Calculations on Sc4TiTaMo4C10 (R3m) with linear response in r2SCAN yield an electron-phonon coupling constant λ of 1.78. Calculations on Sc2TcRu (Fm-3m) with linear response in r2SCAN yield an electron-phonon coupling constant λ of 0.86. Calculations on V5MoGe2 (P-4m2, #115) (spin-orbit: if heavy) with linear response in r2SCAN yield an electron-phonon coupling constant λ of 1.05. With linear response in r2SCAN, we obtain for Ti4ZnSi2B4 (Cmmm, #65) an electron-phonon coupling constant λ of 0.33. With linear response in r2SCAN, we obtain for Zr2TaNb6Pb (P4/mmm, #123) an electron-phonon coupling constant λ of 1.20. Calculations on Nb2B (Cmcm, #63) (spin-orbit: if heavy) with linear response in r2SCAN yield an electron-phonon coupling constant λ of 0.42. With linear response in r2SCAN, we obtain for V3N (P2_1, #4) (spin-orbit: if heavy) an electron-phonon coupling constant λ of 0.38. Calculations on Nb4C3N (Pm-3m, #221) with linear response in PBEsol yield an electron-phonon coupling constant λ of 1.27. Calculations on Al3Ti4N7 (P3m1) with linear response in PBEsol yield an electron-phonon coupling constant λ of 0.77. With linear response in r2SCAN, we obtain for Zn2GaAl2 (I4/mmm) (spin-orbit: if heavy) an electron-phonon coupling constant λ of 0.60. With linear response in r2SCAN, we obtain for Ni2GaGe (Fm-3m, #225) (spin-orbit: if heavy) an electron-phonon coupling constant λ of 0.80. With linear response in r2SCAN, we obtain for Y4As3 (R-3m, #166) an electron-phonon coupling constant λ of 0.24. Calculations on ZrTi3N3 (Cm, #8) (spin-orbit: if heavy) with linear response in r2SCAN yield an electron-phonon coupling constant λ of 0.46. With linear response in r2SCAN, we obtain for C54-TiSi2 (spin-orbit: if heavy) an electron-phonon coupling constant λ of 0.30. Calculations on ordered ScSe0.75S0.25 (R-3m, #166) (spin-orbit: if heavy) with linear response in r2SCAN yield an electron-phonon coupling constant λ of 0.62. With linear response in r2SCAN, we obtain for CaZn2 (P6_3/mmc, #194) an electron-phonon coupling constant λ of 0.42. With linear response in r2SCAN, we obtain for BaC (C2/m) an electron-phonon coupling constant λ of 0.27. Calculations on BaGe3 (P63/mmc) with linear response in PBEsol yield an electron-phonon coupling constant λ of 0.90. Experimentally, it has an electron–phonon coupling constant of 0.71 (polycrystal, by McMillan's formula, McMillan formula). Calculations on Zr8N7 (Fm-3m, #225) (spin-orbit: if heavy) with linear response in r2SCAN yield an electron-phonon coupling constant λ of 0.72. Calculations on La4S2Br3 (P-3m1, #164) with linear response in r2SCAN yield an electron-phonon coupling constant λ of 0.55. Calculations on LiSc2O3 (Immm, #71) (spin-orbit: if heavy) with linear response in r2SCAN yield an electron-phonon coupling constant λ of 0.42. With linear response in r2SCAN, we obtain for Ti2V3C5 (C2/m, #12) an electron-phonon coupling constant λ of 0.62. Calculations on Ti4NbCN4 (I4/mmm, #139) with linear response in r2SCAN yield an electron-phonon coupling constant λ of 0.86. With linear response in PBEsol, we obtain for ZrNbC2 (P-3m1, #164) an electron-phonon coupling constant λ of 0.61. Calculations on ScSe (P6_3/mmc, #194) with linear response in r2SCAN yield an electron-phonon coupling constant λ of 0.34. Calculations on Sc3H2S2 (R-3m, #166) (spin-orbit: if heavy) with linear response in r2SCAN yield an electron-phonon coupling constant λ of 0.42. Calculations on Nb4MoGaAl2 (Fmmm, #69) with linear response in r2SCAN yield an electron-phonon coupling constant λ of 0.69. Calculations on Ti4P3S (P-3m1) (spin-orbit: if heavy) with linear response in r2SCAN yield an electron-phonon coupling constant λ of 0.30. With linear response in PBEsol, we obtain for TmTa5B12 (Pmmm, #47) an electron-phonon coupling constant λ of 0.59. Calculations on TaNb6Al (R-3m) with linear response in r2SCAN yield an electron-phonon coupling constant λ of 0.98. Calculations on ordered Ba0.5Ca0.5Ga2 (P6/mmm, #191) (spin-orbit: if heavy) with linear response in r2SCAN yield an electron-phonon coupling constant λ of 0.46. Calculations on YTc3Si2 (Cmcm, #63) (spin-orbit: if heavy) with linear response in r2SCAN yield an electron-phonon coupling constant λ of 0.56.